Crystal; Symmetry; measured; Method; Shear modulus [GPa]; Young's modulus [GPa]
BeAlVO4; Pnma; -; r2SCAN meta-GGA; 132; 331
NiMnSi; Pnma, orthorhombic; -; r2SCAN meta-GGA; 89; 224
HgBeF4; Ama2; -; r2SCAN meta-GGA; 22; 58
Ir2Os; P4/mmm, tetragonal; -; r2SCAN+rVV10; 267; 657
Ba4Te3; Pm-3m, cubic; -; r2SCAN+rVV10; 15; 39
V14N15; R-3m, rhombohedral; -; r2SCAN meta-GGA; 261; 627
Ti16IrPt15Ge16; I-43m; -; r2SCAN meta-GGA; 61; 163
BiPdZr; F-43m, cubic; -; r2SCAN meta-GGA; 23; 63
RaB2O4; R-3c, rhombohedral; -; r2SCAN+rVV10; 13; 35
Al2CoCuO6; R3, rhombohedral; -; r2SCAN+U; 141; 352
CsCl-type AlRu; -; shear modulus = 106 GPa (polycrystal, experimental column of Table 8), Young's modulus = 267 GPa; r2SCAN meta-GGA; 116; 297
Zr4SiC2; Cmcm, orthorhombic; -; r2SCAN meta-GGA; 103; 256
NiVB3; Pmma, orthorhombic; -; r2SCAN meta-GGA; 187; 461
Sr6In2NF; I4/mmm; -; r2SCAN meta-GGA; 22; 54
BiAgW2Nb4; Cmcm, orthorhombic; -; r2SCAN meta-GGA; 26; 74
HfBe4PbO7; P63mc, hexagonal; -; r2SCAN meta-GGA; 113; 284
Sn2PBr; R-3m, rhombohedral; -; r2SCAN+rVV10; 20; 53
PdCu2Be3; P-3m1; -; r2SCAN meta-GGA; 64; 170
TaY3N4; C2/m, monoclinic; -; r2SCAN meta-GGA; 148; 359
Ga3Pt9Er2; Cmcm, orthorhombic; -; r2SCAN meta-GGA; 48; 132
Ni12Zn6GdNaO32; Cm, monoclinic; -; r2SCAN+U; 52; 141
La4AlBiTe2; P4/mmm; -; r2SCAN meta-GGA; 27; 69
In2Sc2BaO; P4/mmm, tetragonal; -; r2SCAN meta-GGA; 32; 83
K6SeS2; Immm, orthorhombic; -; r2SCAN meta-GGA; 9; 24
Sn5AgPt4; Cmcm, orthorhombic; -; r2SCAN meta-GGA; 41; 111
CaGeAs; P21/c, monoclinic; -; r2SCAN+rVV10; 33; 81
V4ThDy3O12; P21/m, monoclinic; -; r2SCAN meta-GGA; 76; 202
TiMgON; P4/nmm, tetragonal; -; r2SCAN meta-GGA; 169; 402
Co4Zr3Si4; Immm, orthorhombic; -; DFT-LDA; 115; 290
Hf29MnN40; C2/m, monoclinic; -; r2SCAN meta-GGA; 129; 320
TaOI3; P63/mcm; -; r2SCAN+rVV10; 12; 31
SnFeLiO4; Pnma, orthorhombic; -; r2SCAN+U; 62; 157